Crystal	Space group	Case	Functional	Remark	Result	lab value
t-Te	-	(10-10) plane strained biaxially by -0.5%	PBE+D3(BJ)	without LO-TO splitting	highest Γ-point phonon frequency 128 cm-1	unstrained Te (crystalline tellurium (helical chains), P3121): highest zone-centre phonon = 144 cm⁻¹ (Raman spectroscopy)
C2 Ge2 Pb1 Si3	P3m1, no. 156	under 15 GPa	PET-OMat-S (machine-learned potential)	-	volume 14 A^3/atom	-